Compound & Symmetry & Case & Theory & Remark & Electron work function [eV] & measured \\
\hline
Ge7C & Cm & (010) surface, 5.7 Å film & GGA-PBEsol & - & 4.81 & - \\
(010)-oriented PtPd$_5$Si$_3$ surface & No. 38 & film thickness 22.2 Å & GGA-PBEsol & - & 4.80 & - \\
(111)-oriented face-centered cubic cobalt metal surface & - & film thickness 14.2 Å & GGA-PBE & - & 5.04 & Co (fcc, Fm-3m): work function = 5 eV \\
FeTeS & Pmn21 & (100) surface, 9.0 Å film & GGA-PBEsol & doubtful & 4.88 & - \\
beta-SrSi2 & I41/amd & (100) surface, 8.8 Å film & optB88-vdW & - & 3.43 & - \\
(010)-oriented Ba$_2$SrSi$_6$ surface & No. 12 & film thickness 8.0 Å & r2SCAN+D4+SOC & - & 3.28 & - \\
In & - & (001) film, about 9 Å thick, with Ga for the outermost In & GGA-PBE & - & 3.94 & - \\
HfTiGe2Si2 & F222 & (110) surface, 4.4 Å film & r2SCAN+SOC & - & 4.46 & - \\
TaWS$_4$ & - & Cl$_\text{S}$ center (next to 1 Ta and 2 W) in a sheet, dopant: Cl, 12.5% & revPBE & doubtful & 5.56 & - \\
Ag & Fm-3m & (111) surface, 4.8 Å film & GGA-PBE & - & 4.42 & work function = 4.6 eV (single crystal, (111) face, UPS secondary electron cutoff) \\
(11$\bar{2}$0)-oriented Hf$_2$PtNiGe$_2$ surface & No. 160 & film thickness 6.3 Å & GGA-PBE & - & 4.23 & - \\
(001)-oriented rocksalt hafnium(IV) carbide surface & - & film thickness 9.3 Å & PBE+SOC & - & 3.96 & HfC (Fm-3m): work function = 4.63 eV \\